Computed values

FeSi-type cobalt monogermanide, at 8 gigapascals / hybrid DFT (HSE06) / calculated band gap Eg: 0.0 eV [experiment: CoGe (P213) at ambient pressure: band gap 0 eV (metallic, no gap)]
SrTi2HfO6 (R32) / DFT (r2SCAN) / calculated band gap Eg: 0.0 eV
Mg2SO (P4/mmm), (001) biaxial strain, ε = -1% / HSE06@PBE / calculated band gap Eg: 4.7 eV
ordered Ba0.5Ca0.5F2 (P4/mmm) / DFT-PBE / calculated band gap Eg: 6.2 eV